Benchmark for Ba3Sc2Cu2O5Se2 (I4/mmm)

### Lattice constant c
| source | value | notes |
|---|---|---|
| HSE06 | 27.91 Å | calculated |
| measured | 27.713 Å | layered 32522 type, powder XRD |

### Lattice constant a
| source | value | notes |
|---|---|---|
| HSE06 | 4.172 Å | calculated |
| measured | 4.181 Å | layered 32522 type, powder XRD |
| measured | 4.182 Å | powder X-ray diffraction |

### Band gap
| source | value | notes |
|---|---|---|
| PBEsol | 1.54 eV | calculated |
| HSE06 | 2.80 eV | calculated |
| r2SCAN+rVV10 | 1.93 eV | calculated |
| WC | 1.85 eV | calculated |
| r2SCAN | 1.97 eV | calculated |
| measured | 3.05 eV | powder, diffuse reflectance |
| measured | 3.09 eV | powder, diffuse reflectance |